Computed values

Crystal & Space group & System & measured & Functional & Remark & Result \\
\hline
NiBi2VO6 & R3 & - & - & PBE+U & - & formation energy per atom -1.8 eV per atom \\
InGa2N3 & P3m1 & - & - & GW (G0W0 from PBE) & - & calculated direct band gap 1.163 eV \\
Cl$_6$CsKSn$_2$ & P4/mmm, tetragonal & - & - & HSE06@PBE & - & calculated E$_{gap}$ 1.0 eV \\
Cu$_5$S$_3$Se$_2$ & R3m, rhombohedral & - & - & DFT (PBE) & - & density of states N(E) averaged over approximately E$_F$ ± 0.2 eV 0.856 states/eV per atom \\
Li2InAlS4 & I-4 & on the lattice of Li2InAlSe4 & - & PBE0@PBE & - & calculated direct band gap 4.306 eV \\
CoNiSe$_2$ & P-3m1, trigonal & - & - & MACE-MPA-0 (machine-learned potential) & - & volume per atom 15 Å³ per atom \\
KN$_3$ & P4/mmm, tetragonal & - & KN3 (I4/mcm): highest zone-centre phonon 2002 cm⁻¹ (infrared) & DFT-LDA & without LO-TO splitting & top zone-centre optical mode 2196 1/cm \\
AgCs$_2$F$_6$Na & Fm-3m, cubic & - & - & WC & - & calculated E$_{gap}$ 0.0 eV \\
zinc blende HgSe & F-43m, cubic & - & shear modulus 14.8 GPa (isotropic average of measured elastic constants), C11 62.2 GPa (ultrasonic wave velocities), C12 44 GPa (cubic), C44 22.7 GPa (ultrasonic wave velocities), Poisson's ratio 0.361 (isotropic average of measured elastic constants) & DFT (PBEsol) & - & polycrystalline shear modulus in the Voigt-Reuss-Hill approximation 14.46 GPa; VRH Young's modulus 39.66 GPa; single-crystal elastic constant C11 61.55 GPa; single-crystal elastic constant C12 46.47 GPa; single-crystal elastic constant C44 22.32 GPa; Voigt-Reuss-Hill Poisson ratio ν$_{VRH}$ 0.372 \\
Ga$_4$InP$_2$Sb$_3$ & R3m, rhombohedral & - & - & DFT (PBEsol) & - & density of states N(E) averaged over approximately E$_F$ ± 0.2 eV 0.032 states/eV per atom \\
AlAs$_2$In$_2$Sb & P3m1, trigonal & at 3 GPa & - & r2SCAN meta-GGA & without LO-TO splitting & top zone-centre optical mode 335 1/cm \\
β-Lu$_2$O$_7$Si$_2$ & - & +3% biaxial strain in the (001) plane & - & DFT (PBE) & doubtful & elastic strain energy 14.69 meV atom⁻¹ \\
CuLi & Pm-3m, cubic & - & - & DFT (PBEsol) & - & formation energy per atom 0.1 eV per atom \\
Cd$_4$O$_5$Zn & I4/mmm, tetragonal & - & Cd0.8Zn0.2O (alloy, Fm-3m): optical gap 2.52 eV (film, Optical gap) & PBE+D2 & - & calculated E$_{gap}$ 0.0 eV \\
GaN & Fm-3m, cubic & on the lattice of AlN & GaN (NaCl type, Fm-3m): bulk modulus 208 GPa (bulk material, high-pressure phase, high-pressure X-ray diffraction) & PET-OMAD-S (machine-learned potential) & - & incompressibility 377 GPa \\
Cs$_2$LaO$_8$Ta$_2$ & P4/mmm, tetragonal & - & - & DFT (PBE) & - & volume per atom 18 Å³ per atom \\
PbTe$_2$Zn & R-3m, rhombohedral & - & - & DFT-LDA & - & density of states N(E) averaged over approximately E$_F$ ± 0.2 eV 0.188 states/eV per atom; average v$_F$ 6.108 10⁵ m/s \\
tetragonal rutile O$_2$V & - & - & volume 9.77 Å³/atom (diffraction) & DFT (PBE) & - & volume per atom 10 Å³ per atom \\
AlGaInN$_3$ & P3m1, trigonal & - & - & DFT (PBEsol) & - & conduction-band effective mass 0.27 m_e \\
BaCaNb$_2$O$_6$ & P4/mmm, tetragonal & -1.5% biaxial strain in the (001) plane & - & DFT (PBEsol) & - & strain component in the direction normal to (001) 0.977 % \\
zinc-blende BP & F-43m & +2.25% biaxial strain in the (001) plane, other dimensions held & unstrained BP (zinc blende, F-43m): highest zone-centre phonon 794 cm⁻¹ (300 K, Raman scattering) & DFT (PBEsol) & without LO-TO splitting & top zone-centre optical mode 790 1/cm \\
As$_2$Cl$_2$Na$_3$Sb & Fmm2, orthorhombic & - & - & PBEsol+D3(BJ) & - & density of states N(E) averaged over approximately E$_F$ ± 0.2 eV 0.375 states/eV per atom \\
CaCo2Zn9 & P6/mmm & -3.6% biaxial strain in the (0001) plane & - & DFT (PBEsol) & - & volume per atom 15 Å³ per atom \\
GeNb$_2$ & P-3m1, trigonal & - & - & PET-OMat-S (machine-learned potential) & - & polycrystalline shear modulus in the Voigt-Reuss-Hill approximation 29.76 GPa; VRH Young's modulus 83.80 GPa; single-crystal elastic constant C11 216.3 GPa; single-crystal elastic constant C12 118.8 GPa; single-crystal elastic constant C13 107.7 GPa; single-crystal elastic constant C33 265.8 GPa \\
C$_4$Si$_3$Sn & P-43m, cubic & -3.6% uniaxial strain along [111] & - & DFT (PBEsol) & - & minimum optical phonon frequency ω$_{min}$ at the Γ point (imaginary modes negative) 217.0 1/cm; mean electronic dielectric constant ε$_∞$ 8.051; isotropically averaged refractive index n(λ → ∞) 2.837 \\
NaO$_6$Si$_2$Y & P4/mmm, tetragonal & - & - & DFT (PBEsol) & - & conduction-band effective mass 0.41 m_e \\
O$_6$PbTe$_2$ & P2$_1$/c, monoclinic & - & - & rSCAN & doubtful: it includes the strain energy of another functional's geometry & formation energy per atom -1.1 eV per atom \\
TaZr & Cmmm, orthorhombic & - & - & DFT (PBE) & - & formation energy per atom 0.2 eV per atom \\
MgO$_2$Zn & R-3m, rhombohedral & -2.4% biaxial strain in the (0001) plane & - & revPBE & - & elastic strain energy 12.57 meV atom⁻¹; average of the two in-plane principal stresses (tension taken as positive) -8.560 GPa \\
AuGaBr4 & C2/m & - & - & PET-OMat-S+D3(BJ) (machine-learned potential) & - & polycrystalline shear modulus in the Voigt-Reuss-Hill approximation 7.34 GPa; VRH Young's modulus 18.82 GPa; Voigt-Reuss-Hill Poisson ratio ν$_{VRH}$ 0.282 \\
SnWS4 & Imma & +1.5% biaxial strain in the (001) plane & - & r2SCAN meta-GGA & - & density of states N(E) averaged over approximately E$_F$ ± 0.4 eV 0.343 states/eV per atom; elastic strain energy 2.719 meV atom⁻¹; average of the two in-plane principal stresses (tension taken as positive) 1.191 GPa \\
CdCl2-type Cl$_2$Ni & - & at 1.5 GPa & - & PET-OMat-S+D3(BJ) (machine-learned potential) & - & minimum optical phonon frequency ω$_{min}$ at the Γ point (imaginary modes negative) 173.3 1/cm \\